## Y4PtGa12 (space group Im-3m), In substituting for Ga (12-fold site), 1 in 24
GGA-PBEsol results
substitution energy: 0.54 eV

## AlPtW3Mo2Ti (space group #1)
r²SCAN+SOC results
ΔH_f: -0.17 eV atom⁻¹

## CaBa5 (space group #189), (10-10) surface, slab thickness = 12.8 Å
HSE results
remark: doubtful: the cells may differ in a second way, such as a distortion that only some of them made, so their differences needn't come from the stated change
electronic DOS in a window of about ±0.2 eV centered on the Fermi energy: 1.376 states/eV per atom

## 2H-CuScO2 (space group #194), iron on the copper site, 1 out of 8
r²SCAN results
remark: doubtful: the run may have ended in a false, metastable or unconverged electronic or spin state
computed largest energy gap near the Fermi level: 0.679 eV
computed electronic gap between occupied and empty levels: 0.000 eV
measured: undoped CuScO2 (3-layer polytype, R-3m): optical gap = 3.88 eV (powder, UV-vis absorption spectra)

## ZnCd2S2Se (space group #156), neutral vacancy on the cadmium sublattice (next to 1 S and 3 Se), relative to the pure elements, supercell of 24 atoms
DFT-LDA results
remark: doubtful: it includes the strain energy of another functional's geometry
ΔE_f: 3.22 eV

## KIO2F2 (space group Pca21), (100) surface, 12.4 Å film
mBEEF results
conduction band minimum below the vacuum level: 1.88 eV

## AlSb (space group #216), bismuth on the aluminum site, 1 out of 27
PET-OMat-S (machine-learned potential) results
substitution energy: 1.35 eV

## CuNi2Ti (space group #123), neutral copper-on-nickel antisite defect, relative to the pure elements, supercell of 32 atoms
PET-OMat-S (machine-learned potential) results
ΔE_f: 0.62 eV

## Au (space group #12), (110) surface, slab thickness = 9.9 Å
HSE results
remark: doubtful: it includes the strain energy of another functional's geometry
specific surface energy: 0.80 J/m^2
measured: Au (Fm-3m): mean surface energy = 1.39 J/m² (at melting point)

## BiSc3Te2 (space group #71), (001) surface, slab thickness = 18.6 Å
vdW-DF3-opt2 results
electronic DOS in a window of about ±0.2 eV centered on the Fermi energy: 0.809 states/eV per atom

## PdSeS (space group #156), phosphorus on the sulfur site, 1 out of 9
HSE06+D3(BJ) results
remark: doubtful: it includes the strain energy of another functional's geometry
substitution energy: 0.11 eV

## MgKRbH4 (space group #107), neutral rubidium-on-potassium antisite defect, 63-atom supercell
r²SCAN results
average outward displacement of the defect's nearest neighbors: 0.032 Å
displacement d_max of the most displaced host atom: 0.056 Å

## ZrSc2N3 (space group #71), (001) surface, slab thickness = 9.5 Å
MS-B86bl results
remark: doubtful: it includes the strain energy of another functional's geometry
specific surface energy: 2.59 J/m^2

## GeSi7 (space group P-4m2), neutral Ge vacancy, 64-atom cell
r²SCAN results
computed electronic gap between occupied and empty levels: 0.000 eV

## TlBr (space group #194), (11-20) surface, slab thickness = 11.2 Å
WC results
remark: doubtful: it includes the strain energy of another functional's geometry
specific surface energy: 0.12 J/m^2

## Cu4P4As3N5 (space group #1)
r²SCAN results
ΔH_f: 0.00 eV atom⁻¹

## InVSc2N (space group #123)
r²SCAN results
lattice parameter along the a axis: 4.492 Å
lattice parameter c: 4.052 Å

## GaAlP2 (space group P3m1), neutral H interstitial, 36-atom cell, from the pure elements
GGA-PBEsol results
ΔE_f: 1.75 eV

## TiLaGe (space group #129), (100) surface, slab thickness = 8.2 Å
MACE-MPA-0 (machine-learned potential) results
specific surface energy: 1.14 J/m^2

## Cu2Mg (space group #194), neutral vacancy on the magnesium sublattice, 36-atom supercell
HSEsol results
electronic DOS in a window of about ±0.4 eV centered on the Fermi energy: 0.300 states/eV per atom

## Al4MgSr (space group #191), (10-10) surface, slab thickness = 12.0 Å
r²SCAN+SOC results
specific surface energy: 1.02 J/m^2

## GaScY6N8 (space group #166), neutral vacancy on the nitrogen sublattice (site 4 of 4), relative to the pure elements, supercell of 48 atoms
MACE-MPA-0 (machine-learned potential) results
ΔE_f: 2.97 eV

## D019 Co3W
GGA-PBEsol results
electronic DOS in a window of about ±0.4 eV centered on the Fermi energy: 0.826 states/eV per atom
spin polarization near the Fermi level: -4.26 %
maximum atom-resolved spin moment: 0.319 μ_B

## Si3CGe2 (space group #8), neutral germanium interstitial, relative to the pure elements, supercell of 36 atoms
HSE results
remark: doubtful: it includes the strain energy of another functional's geometry
ΔE_f: 3.12 eV

## Ba3Sr (space group Cmcm), (001) surface, 13.7 Å film
r²SCAN+SOC results
remark: doubtful: it includes the strain energy of another functional's geometry
specific surface energy: 0.35 J/m^2

## AuCsTe (space group #51)
r²SCAN+D4 results
computed largest energy gap near the Fermi level: 1.452 eV
computed electronic gap between occupied and empty levels: 1.452 eV

## SrP4 (space group #14)
HSE results
computed largest energy gap near the Fermi level: 0.894 eV
computed electronic gap between occupied and empty levels: 0.894 eV

## Nb5Cr4Fe (space group P4/mmm), (101) surface, 12.0 Å film
HSE results
remark: doubtful: it includes the strain energy of another functional's geometry
specific surface energy: 2.02 J/m^2

## W2Ta3TiN6 (space group #156), neutral vacancy on the nitrogen sublattice (site 1 of 6), 48-atom supercell
HSE12 results
total magnetization of the cell: 1.174 μ_B
maximum atom-resolved spin moment: 0.193 μ_B

## Cu6YGe2 (space group #123), neutral copper-on-germanium antisite defect, relative to the pure elements, supercell of 36 atoms
r²SCAN results
remark: doubtful
ΔE_f: 0.63 eV

## β-Nb2C (space group #162), indium on the niobium site, 1 out of 18
r²SCAN results
lattice parameter along the a axis: 5.448 Å
lattice parameter c: 4.965 Å
average distance from the dopant site to its 3 nearest neighbors: 2.378 Å
relative change in mean atomic volume: 0.869 %

## Sn2SrTe3 (space group #164)
DFT-LDA results
m_e*: 0.16 m₀